crystal	space group	system	theory	remark	result	measured
GaBNSb	P3m1	+2.4% biaxial strain in the (0001) plane	HSE06 hybrid DFT	-	density of states within about 0.2 eV of the Fermi energy 0.094 states/eV per atom	-
Cu₂MnZrSe₄ (copper manganese zirconium selenide)	Amm2	on the lattice of Cu2MnZrS4	HSE06 hybrid DFT	doubtful	largest local magnetic moment (spin contribution) 4.341 Bohr magnetons	-
Pb3Se4	C2/m	-	BEEF-vdW	-	density of states within about 0.2 eV of the Fermi energy 0.557 states/eV per atom	-
W-Rh compound WRh₃	Pm3̄m	-	RPA@r2SCAN	-	formation energy per atom -0.20 eV/atom	-
BaLuO6Cl	P312	-	GGA-PBEsol	-	average electron effective mass 0.60 m_e	-
geikielite (magnesium titanate)	R3̄	-	GGA-PBEsol	-	cell volume per atom 10.2 A^3/atom	volume 10.26 Å³/atom (diffraction)
Al₂Si₂SO₅	Cm	-	HISS	-	isotropic shear modulus μ (Hill approximation) 88.76 GPa; VRH Young's modulus 222.8 GPa; frequency of the highest optical mode at Γ in the computed cell 933.0 cm-1; ΔH_mix relative to AlSiO₃ (P3̄1m) and AlSiS₃ (P3̄1m) 80.18 meV atom⁻¹; VRH Poisson's ratio 0.255; vL (polycrystal) 9.213 km s⁻¹	-
Mg-Nb-Ir compound MgNb₂Ir₃	P4/mmm	-	PET-OMat-S (machine-learned potential)	-	formation energy per atom -0.49 eV/atom	-
LiYSSe	R3m	-	WC	-	formation energy per atom -1.84 eV/atom	-
Ta-Co compound Ta₂Co	I4/mcm	+2% biaxial strain in the (110) plane, other dimensions held	HSE06 hybrid DFT	-	energy difference ΔE with respect to the unstrained lattice 18.34 meV atom⁻¹; average of the two in-plane principal stresses (tension taken as positive) 9.129 GPa	-
Nb₅MoC₃N₃	P3m1	-	PET-OMAD-S (machine-learned potential)	-	single-crystal elastic constant C44 150.8 GPa; VRH Poisson's ratio 0.271; vL (polycrystal) 7.880 km s⁻¹; polycrystalline transverse sound velocity 4.420 km s⁻¹; Debye temperature from elastic wave velocities 668.0 K	-
HgMg3Te4	Amm2	-	GGA-PBEsol	without LO-TO splitting	highest Γ-point phonon frequency 276 cm-1	-